DFT results

## ordered ZnS0.5Se0.5 (space group P3m1, trigonal), uniaxial strain ∥ [0001]: -0.75%
DFT (PBEsol) results
lowest Γ-point phonon frequency excluding acoustic modes (imaginary reported as negative): 55.65 cm^-1
mean clamped-ion dielectric constant: 6.590
orientationally averaged refractive index in the long-wavelength limit: 2.567

## KAl2Ga (space group F-43m, cubic)
DFT (PBEsol) results
lowest Γ-point phonon frequency excluding acoustic modes (imaginary reported as negative): 106.7 cm^-1

## alpha-quartz GeO2, uniaxial strain ∥ [1-100]: -0.75%
DFT (PBEsol) results
lowest Γ-point phonon frequency excluding acoustic modes (imaginary reported as negative): 117.6 cm^-1
mean clamped-ion dielectric constant: 3.184
orientationally averaged refractive index in the long-wavelength limit: 1.784
experiment: unstrained GeO2 (P42/mnm): electronic permittivity = 4.1 (in the basal plane); unstrained GeO2 (quartz, P3121): refractive index = 1.735

## InAlPSb (space group P3m1)
PBE+D3(BJ) results
lowest Γ-point phonon frequency excluding acoustic modes (imaginary reported as negative): 43.86 cm^-1